Computed values

- TiMo2Sn [Ama2]: DFT (PBEsol) (remark: without LO-TO splitting) highest zone-center phonon frequency 286 cm-1
- GeLa2Rh3 [R-3m]: DFT (PBEsol) (remark: without LO-TO splitting) highest zone-center phonon frequency 260 cm-1
- CaSn3Se4 [Pm-3m]: DFT (r2SCAN) shear modulus (Hill average) 29.40 GPa, Young's modulus (Hill average) 74.61 GPa, highest zone-centre vibration of the computed cell 177.3 cm⁻¹, Poisson's ratio (Hill average) 0.269, longitudinal speed of sound in a polycrystal 4.127 km/s, transverse speed of sound in a polycrystal 2.321 km/s
- Ni4In5Sn3 [P-43m]: SOGGA density of states within about 0.4 eV of the Fermi level 0.357 states/eV per atom
- Ag2Cl6NaTl [R3]: r2SCAN+SOC calculated smallest direct gap 1.090 eV
- As4Ga5Sb [I-4m2]: WC (remark: doubtful: it includes the strain energy of another functional's geometry) formation energy -0.27 eV/atom
- Pt4Ti3 [I4/mmm], [100] axis strained uniaxially by -1.6%: hybrid DFT (HSE06) (remark: without LO-TO splitting) highest zone-center phonon frequency 286 cm-1
- Mg2Pb2SSe3 [P3m1]: PET-OMat-S+D3(BJ) (machine-learned potential) volume 31.0 Å³/atom
- Mg3PdZn2 [P4/mmm]: WC resistivity times mean free path, ρλ (along c) 11.84 10⁻¹⁶ Ω m²
- CaPt3SrZn [R3m], pressure: 10 GPa: hybrid DFT (HSE06) volume 17.8 Å³/atom
- HgMg3S3Te [R3m]: DFT (PBEsol) calculated band gap 0.20 eV
- Ga3Ir2NiTi3 [P-62m]: MACE-MPA-0 (machine-learned potential) bulk modulus 146 GPa
- sodium diselenide [P-62m]: r2SCAN+D4 (remark: doubtful: it includes the strain energy of another functional's geometry) formation energy -0.97 eV/atom; vs experiment: formation enthalpy = -46.4 kcal/mol (298 K)
- BeSTeZn [R3m], [0001] axis strained uniaxially by +1.6%: DFT (PBEsol) volume 21.0 Å³/atom
- Al6IrSi2 [P-62m]: MACE-MPA-0 (machine-learned potential) elastic constant C44 24.22 GPa, Poisson's ratio (Hill average) 0.388, longitudinal speed of sound in a polycrystal 5.380 km/s, transverse speed of sound in a polycrystal 2.304 km/s, elastic Debye temperature 306.9 K
- NbRhSb [F-43m]: DFT (r2SCAN) calculated band gap 0.00 eV
- FePd5V2 [I4/mmm]: DFT (PBEsol) (remark: without LO-TO splitting) highest zone-center phonon frequency 267 cm-1
- KNbTe2 [P63/mmc]: BEEF-vdW volume 29.1 Å³/atom
- Al3Au4Ti [P4/mmm]: DFT (LDA) calculated band gap 0.00 eV
- AlGa4P6Y [P3m1]: vdW-DF3-opt1 volume 21.8 Å³/atom
- LuScTi4Co6 [I4/mmm], at 7.5 GPa: LDA (VWN) density of states within about 0.4 eV of the Fermi level 1.060 states/eV per atom, largest spin moment on one atom 0.000 μB
- RhTa5 [Cmmm]: hybrid DFT (HSE06) formation energy -0.25 eV/atom
- B2 RhSc [Pm-3m]: PET-OMAD-S (machine-learned potential) volume 16.1 Å³/atom; vs experiment: volume = 16.45 Å³/atom (diffraction)
- Sr2NiAl [R3m]: HISS+SOC volume 32.7 Å³/atom